First-principles data

Q: What does r2SCAN give for AlCoRuZr (F-43m) (remark: without LO-TO splitting)?
A: The top optical phonon is 300 cm-1.

Q: What does BEEF-vdW give for CO2-III (Cmce) (at 6 GPa) (remark: without LO-TO splitting)?
A: The top optical phonon is 2392 cm-1.
In experiments on CO2 (alpha-CO2 (cubic), Pa-3), the highest zone-centre phonon is 2344 cm⁻¹ (film, 65 K, infrared transmission spectroscopy).

Task: estimate the SevenNet-l3i5 (machine-learned potential) result for AlAu3Mg4 (R-3m) (remark: without LO-TO splitting).
Answer: top optical phonon 250 cm-1

Task: estimate the GFN1-xTB (tight binding) result for GaInP2 (P3m1) (remark: without LO-TO splitting).
Answer: top optical phonon 341 cm-1
When GaInP2 (alloy, F-43m) is measured, the highest zone-centre phonon is 372 cm⁻¹ (infrared transmission).

Task: estimate the r2SCAN result for Zn2AuLiGe (I4mm) (remark: without LO-TO splitting).
Answer: top optical phonon 232 cm-1

Q: What does PBEsol give for BaLa5O8 (I-4) (remark: without LO-TO splitting)?
A: The top optical phonon is 406 cm-1.

Q: What does PBEsol give for Sc3Te2Se2 (C2/m) (remark: without LO-TO splitting)?
A: The top optical phonon is 260 cm-1.

Task: estimate the PBEsol result for Sc2ZnGeN4 (I-42m) (remark: without LO-TO splitting).
Answer: top optical phonon 697 cm-1

Q: What does PBEsol give for PbSn2MgTe4 (P2/m) (remark: without LO-TO splitting)?
A: The top optical phonon is 167 cm-1.

Q: What does PBEsol give for Li3NbO4 (I-42m) (remark: without LO-TO splitting)?
A: The top optical phonon is 805 cm-1.

Q: What does vdW-DF3-opt1 give for CuLaGe (P-6m2) (biaxially strained by +1.5% in the (0001) plane, cell otherwise fixed) (remark: without LO-TO splitting)?
A: The top optical phonon is 205 cm-1.

Task: estimate the PBEsol result for TaHf (Pm-3m) (biaxially strained by -2.25% in the (001) plane, cell otherwise fixed) (remark: without LO-TO splitting).
Answer: top optical phonon 157 cm-1